## tetragonal AlMg2Y3 (No. 123)
SevenNet-l3i5 (machine-learned potential) results
volume: 26 Å³ per atom

## HP3-S2Si
PET-OMAD-S+D3(BJ) (machine-learned potential) results
volume: 20 Å³ per atom
expt.: volume 21.34 Å³/atom (diffraction)

## orthorhombic Al2GaN4Sc (No. 65), (100) plane strained biaxially by +1%
mBEEF results
volume: 10 Å³ per atom

## triclinic Be2CdSSe3Te2Zn3 (No. 1)
r²SCAN results
volume: 23 Å³ per atom

## tetragonal InSnZn4Zr6 (No. 139)
SOGGA results
volume: 19 Å³ per atom

## monoclinic Cd3Se2Te4Zn3 (No. 8)
GGA-PBEsol results
volume: 29 Å³ per atom

## monoclinic GaI4NaRb2 (No. 10), at a pressure of 4 GPa
LDA results
volume: 32 Å³ per atom

## tetragonal ordered W0.5Mo0.5Pt (No. 123)
LDA results
volume: 15 Å³ per atom

## monoclinic O2Sn (No. 14)
r²SCAN results
volume: 12 Å³ per atom
expt.: O2Sn (P42/mnm): volume 11.91 Å³/atom (diffraction)

## La3LuAu4O4 (I4mm)
OFR2 results
volume: 19 Å³ per atom

## hexagonal ordered Zr3Ga0.5Al0.5 (No. 187)
N12 results
volume: 20 Å³ per atom

## monoclinic Ag2HgS3SeSn (No. 8), uniaxially strained by -2% along [010]
AM05 results
volume: 25 Å³ per atom

## Au2ZnGeTe4 (I-4)
r2SCAN+SOC results
volume: 30 Å³ per atom

## orthorhombic Hg3STe2 (No. 36)
PET-OMAD-S (machine-learned potential) results
volume: 31 Å³ per atom

## MnSn4 (Im-3m)
GGA-PBEsol results
volume: 25 Å³ per atom

## TiSn2Te6 (P-31m)
LDA results
remark: doubtful: it relaxed to a cell whose proportions differ from the given one's by over 8%
volume: 29 Å³ per atom

## tetragonal ScSnZn2 (No. 123)
LDA results
volume: 17 Å³ per atom

## orthorhombic IrNiW2 (No. 25), uniaxially strained by +3% along [100]
HSE12s results
volume: 14 Å³ per atom

## tetragonal Ag2BaY (No. 123)
GGA-PBEsol results
volume: 27 Å³ per atom

## Nb4CN (Cmmm)
HSE results
volume: 14 Å³ per atom

## rhombohedral HgMg4SSe4 (No. 160)
SOGGA results
volume: 26 Å³ per atom

## hexagonal HgP2 (No. 194)
BEEF-vdW results
remark: doubtful: it relaxed to a cell whose proportions differ from the given one's by over 8%
volume: 25 Å³ per atom

## trigonal CaCu2ScSi2 (No. 164)
GGA-PBEsol results
volume: 17 Å³ per atom

## cubic In3N4Y (No. 215)
r²SCAN results
volume: 16 Å³ per atom

## monoclinic NbPt (No. 10)
GGA-PBEsol results
volume: 16 Å³ per atom

## orthorhombic CaGeO3 perovskite, (100) plane strained biaxially by -0.75%
rigid-ion Morse (force field) results
volume: 10 Å³ per atom
expt.: unstrained CaGeO3 (Pnma): volume 10.32 Å³/atom (diffraction)

## monoclinic PbPd5 (No. 12)
r²SCAN results
volume: 16 Å³ per atom

## LaYPtZn (Amm2)
GGA-PBEsol results
volume: 24 Å³ per atom

## Mg2Si2PSbAs2 (C2), +1.5% biaxial strain in the (001) plane
vdW-DF3-opt1 results
volume: 25 Å³ per atom

## rhombohedral Al3InP3Sb (No. 160)
PET-OMAD-S (machine-learned potential) results
volume: 24 Å³ per atom

## La4Pt4I3Br (Cm)
rVV10 results
volume: 33 Å³ per atom

## Sr2Hg2PAs (P-6m2)
GGA-PBEsol results
volume: 25 Å³ per atom